lead dibromide (space group P6<sub>3</sub>mc, hexagonal), nanosheet, thickness of 3 layers by r2SCAN+rVV10 → electron effective mass 0.33 m_e
AlGa2P3 (space group Cmc21), (100) surface, 5.8 Å film by PBE → CBM depth below vacuum 4.5 eV
SnPtS<sub>3</sub>Se (space group Pm, monoclinic) by PBE+D3(BJ) → ΔE<sub>f</sub> -0.5 eV per atom
Mg<sub>3</sub>NiF<sub>8</sub> (magnesium nickel fluoride) (space group P2/m, monoclinic) by PBE → maximum local spin moment 1.773 μ_B
TaWSi4 (space group Cmmm), (010) surface, 16.0 Å film by PBEsol → surface energy 2.5 J m-2
Sn<sub>2</sub>S<sub>3</sub>Se (space group R-3m, rhombohedral) by MACE-MPA-0+D3(BJ) (machine-learned potential) → mean atomic volume 23 Å³ per atom
Ag<sub>4</sub>WO<sub>4</sub> (silver tungsten oxide) (space group I4/mmm, tetragonal), (001) facet, 7.3 Å thick film by LDA → surface energy 0.6 J m-2
B4 zinc(II) oxide(10-10), 8.5 Å thick film by PBE0@PBE → CBM depth below vacuum 4.4 eV; vs expt.: electron affinity = 4.6 eV (single crystal, (10-10) face, sputtered and annealed, extrapolated to time zero after annealing, ARUPS)
tetragonal hafnium dioxide, V<sub>O</sub> (q = 0) defect, 48-site supercell by PBEsol → largest displacement magnitude among host-lattice atoms 0.251 Å
BeCd<sub>2</sub>SSe<sub>2</sub>(010) (space group Imm2, orthorhombic), 12.3 Å thick film by HSE06@PBE → calculated band gap 2.2 eV
Zr<sub>3</sub>WRu<sub>2</sub>Si<sub>3</sub> (zirconium tungsten ruthenium silicide) (space group Amm2, orthorhombic), (010) facet, 17.8 Å thick film by PET-OMAD-S (machine-learned potential) → surface energy 2.5 J m-2
Ga<sub>5</sub>AlP<sub>3</sub>As<sub>3</sub> (space group Pm, monoclinic), As<sub>i</sub> (q = 0) defect, 24 atoms per supercell, pure elements as reference by PET-MAD-S 1.6 (machine-learned potential) → formation energy 3.5 eV
tetragonal barium dioxide(001), 13.5 Å thick film by HSE06@PBE → valence band maximum below the vacuum level 5.7 eV
YSc2N3, (110) film, about 9 Å thick ({100} on the underlying cubic axes) by r2SCAN0 → calculated minimum direct energy gap 1.960 eV
Pb<sub>2</sub>SnSe<sub>3</sub> (lead tin selenide) (space group Immm, orthorhombic), (100) facet, 8.5 Å thick film by HSE06 → CBM depth below vacuum 3.4 eV
V2AlC MAX phase (space group P63/mmc) by PBEsol → electronic density of states near the Fermi level (within about 0.4 eV) 0.546 states/eV per atom
SnPtSe<sub>4</sub> (tin platinum selenide) (space group P-3m1, trigonal) by r2SCAN → electronic density of states near the Fermi level (within about 0.4 eV) 0.149 states/eV per atom
MgGe<sub>2</sub>ZnO<sub>4</sub> (space group Cmmm, orthorhombic) by RPBE (remark: doubtful: it includes the strain energy of another functional's geometry) → ΔE<sub>mix</sub> vs. Cmmm Mg<sub>3</sub>ZnO<sub>4</sub> and Cmmm Ge<sub>3</sub>ZnO<sub>4</sub> 69.90 meV atom⁻¹
wolframite-type nickel(II) tungstate(001), 7.4 Å thick film by HSE06 → calculated band gap 3.2 eV; vs expt.: bulk NiWO4 (monoclinic wolframite, P2/c): band gap = 3.0 eV (powder, 300 K, optical absorption)
TiNb<sub>2</sub>CN<sub>2</sub>(110) (space group I4mm, tetragonal), 8.8 Å thick film by rev-vdW-DF2 (remark: doubtful: it includes the strain energy of another functional's geometry) → surface energy 1.7 J m-2
Sc<sub>7</sub>AlN<sub>8</sub> (scandium aluminum nitride) (space group Cmmm, orthorhombic), Hf<sub>Sc</sub> defect (site 3 of 3), substituted fraction x = 1/14 by LDA (remark: doubtful) → ΔE<sub>sub</sub> -0.6 eV
BiSbSeTe2 (space group R3m) by PBE+D3(BJ) → a-axis lattice constant 4.244 Å, c 29.51 Å
LaY<sub>3</sub>Ge<sub>2</sub>I<sub>4</sub> (space group Pm, monoclinic) by PBEsol0 (remark: doubtful: it includes the strain energy of another functional's geometry) → ΔE<sub>mix</sub> vs. R-3m La<sub>2</sub>GeI<sub>2</sub> and R-3m Y<sub>2</sub>GeI<sub>2</sub> 8.078 meV atom⁻¹
Hf2S (space group P63/mmc), Zr substituting for Hf, under -0.8% of biaxial strain in the (0001) plane, 6.25% Zr by PBE → electronic density of states near the Fermi level (within about 0.4 eV) 0.446 states/eV per atom